Q: What does DFT-HSE06 give for Ba₂Ti₆O₁₁N₂ (Cm, #8)?
A: The calculated band gap is 3.1 eV.

Task: estimate the r2SCAN+U result for CdCoFeF₆ (P4₂nm, #102).
Answer: calculated band gap 1.9 eV

Q: What does DFT-HSE06 give for K₃Ti₈O₁₇ (Cm, #8)?
A: The calculated band gap is 1.3 eV.

Q: What does DFT-HSE06 give for Rb2NiPdCl6 (Fm-3m)?
A: The calculated band gap is 1.6 eV.

Task: estimate the DFT-r2SCAN result for TbNiGe₂ (Cmcm, #63) (remark: 4f levels left out).
Answer: calculated band gap 0.0 eV

In experiments on Sb2SeS2 (alloy, Pnma), the band gap is 1.42 eV (film, optical transmission).
Q: What does DFT-HSE06 give for Sb₂SeS₂ (C2/m, #12)?
A: The calculated band gap is 1.4 eV.

Task: estimate the r2SCAN+rVV10 result for BaCaI4 (P2/m).
Answer: calculated band gap 3.6 eV

Q: What does DFT-HSE06 give for Pt2SnSi (Pmmn)?
A: The calculated band gap is 0.0 eV.

Task: estimate the DFT-HSE06 result for Gd₃MgAlS₇ (P6₃, #173).
Answer: calculated band gap 3.4 eV

Q: What does DFT-HSE06 give for C8H6Mn2O6S3 (P21/m)?
A: The calculated band gap is 3.7 eV.

Q: What does DFT-r2SCAN give for MgAu₄In (Cmmm, #65)?
A: The calculated band gap is 0.0 eV.

Task: estimate the GW (G0W0 from r2SCAN) result for AgTi2(PO4)3 (R-3c).
Answer: calculated band gap 4.5 eV

Q: What does DFT-r2SCAN give for LiEuAs₂O₇ (P1, #1)?
A: The calculated band gap is 0.7 eV.

Q: What does DFT-HSE06 give for CrI₂Br (C2/m, #12)?
A: The calculated band gap is 1.8 eV.

Q: What does DFT-HSE06 give for K₁₀O₃I₄ (I4/mmm, #139)?
A: The calculated band gap is 2.4 eV.

Task: estimate the DFT-HSE06 result for TlInS (P2₁/m, #11).
Answer: calculated band gap 0.2 eV

Task: estimate the DFT-HSE06 result for Zr₅As₂Te₄ (R3̄m, #166).
Answer: calculated band gap 0.0 eV

Q: What does DFT-r2SCAN give for TaNb₆Rh (Amm2, #38)?
A: The calculated band gap is 0.0 eV.

Q: What does DFT-HSE06 give for GdCrCl6 (C2)?
A: The calculated band gap is 4.0 eV.

Q: What does r2SCAN+rVV10 give for CsPbAsS4 (P21)?
A: The calculated band gap is 2.1 eV.

Q: What does DFT-r2SCAN give for Ca₂La₃Ru (Immm, #71)?
A: The calculated band gap is 0.0 eV.

Task: estimate the DFT-HSE06 result for Sr2Ag2AsP (P-6m2).
Answer: calculated band gap 0.6 eV

Q: What does DFT-HSE06 give for ZnTa₂(P₂O₇)₃ (P2₁/c, #14)?
A: The calculated band gap is 5.2 eV.

Task: estimate the DFT-HSE06 result for AgGe₂AsS₆ (C2/c, #15).
Answer: calculated band gap 2.0 eV